Simulation summary

When HfTiNbPd (P4mm, #99) is calculated with DFT-r2SCAN, the electron-phonon resistivity at 300 K is 26 micro-ohm cm. We ran DFT-r2SCAN on WP (I4_1md, #109) and found that its electron-phonon resistivity at 300 K is 27 micro-ohm cm. In experiments on WP (orthorhombic MnP-type (B31), Pnma), the resistivity is 40 μΩ cm (single crystal, 295 K, four-probe resistivity). We ran DFT-r2SCAN on W2Ru3Ir3 (Amm2, #38) and found that its electron-phonon resistivity at 300 K is 12 micro-ohm cm. When Mo2IrRh (Pmm2, #25) is calculated with DFT-PBEsol, the electron-phonon resistivity at 300 K is 11 micro-ohm cm.